Compound & Space group & Method & Remark & Formation energy [eV/atom] & measured \\
\hline
K2InH5 & P4/mmm & PET-MAD-S 1.6+D3(BJ) (machine-learned potential) & - & -0.1 & - \\
orthorhombic RuCu3 & Cmmm & vdW-DF2 & - & 0.1 & - \\
monoclinic TiTaNb2W4 & C2/m & BEEF-vdW & - & 0.0 & - \\
CrMo2Os6Si3 & Immm & HSE06 & - & 0.1 & - \\
cubic MgNbZnNi & F-43m & rMS-RPBEl & - & 0.0 & - \\
cubic Ba2NaIn & Fm-3m & LDA & - & -0.2 & - \\
tetragonal TaRu2Cu & I-4m2 & PBEsol & - & 0.0 & - \\
tetragonal ZrGaSe & P4/nmm & r²SCAN & - & -1.1 & - \\
TaWCu2 & Pm & HSE06 & - & 0.3 & - \\
SnPbGe2 & Pmc21 & HSE06 & - & 0.2 & - \\
tetragonal Cd2PtAg & P4/mmm & r²SCAN & - & -0.2 & - \\
orthorhombic Ba4PCl5 & Immm & LDA & doubtful: it includes the strain energy of another functional's geometry & -2.3 & - \\
orthorhombic Cs2PtI2Br2 & Pmm2 & TM & - & -1.2 & - \\
tetragonal ZrMoRu & I4mm & r2SCAN+SOC & - & -0.1 & - \\
Sc2InN3 & P2/m & LDA & - & -1.5 & - \\
trigonal InAl5P4Bi2 & P3m1 & PBEsol+D3(BJ) & doubtful: it includes the strain energy of another functional's geometry & -0.1 & - \\
Ta5Pt & Cmmm & PBEsol & - & -0.2 & - \\
Ca2AuAl7 & P4mm & SG4 & - & -0.3 & - \\
Ga4AlN5 & I-4 & PBEsol & - & -0.8 & - \\
orthorhombic Sr2PdPtCd6 & Amm2 & HSE06 & - & -0.4 & - \\
RbZnAs & P4/nmm & r²SCAN & - & -0.5 & - \\
trigonal Zn2TiO4 & P-3m1 & r2SCAN+rVV10 & - & -2.2 & Zn2TiO4 (Fd-3m): formation enthalpy -1650 kJ/mol (298 K, experimental value quoted from Kubaschewski's tables) \\
orthorhombic Mg2PAs3 & Cmc21 & r²SCAN & - & -0.3 & - \\
orthorhombic Nb6Cd3Ag & Amm2 & PET-MAD-S 1.6 (machine-learned potential) & - & 0.1 & - \\
triclinic Ba2TeSe2S & P1 & MACE-MPA-0 (machine-learned potential) & - & -1.3 & - \\
orthorhombic Mo3Al & Immm & MACE-MPA-0 (machine-learned potential) & - & -0.1 & - \\
TaIrPtNi & Pmmm & rMS-RPBEl & - & -0.6 & - \\
PbTaNbO6 & Cm & SevenNet-l3i5 (machine-learned potential) & - & -2.4 & - \\
orthorhombic InAlBP3 & Pmn21 & PET-OMAD-S (machine-learned potential) & - & -0.2 & - \\
cubic HfScZn2 & Fm-3m & HSE06 & - & -0.3 & - \\
hexagonal NaLiO2 & P63/mmc & RPA@r2SCAN & - & -1.5 & - \\
orthorhombic Ni3PtAl4 & Pmmm & N12 & - & -0.8 & - \\